Cu(NH3)Cl (I213): calculated and measured properties

### Volume
| source | value | notes |
|---|---|---|
| DFT (r2SCAN) | 12.17 Å³/atom | calculated |
| r2SCAN+rVV10 | 11.74 Å³/atom | calculated |
| lab | 12.41 Å³/atom | 146 K, diffraction |

### Lattice constant a
| source | value | notes |
|---|---|---|
| DFT (r2SCAN) | 8.362 Å | calculated |
| lab | 8.414 Å | 146 K, diffraction |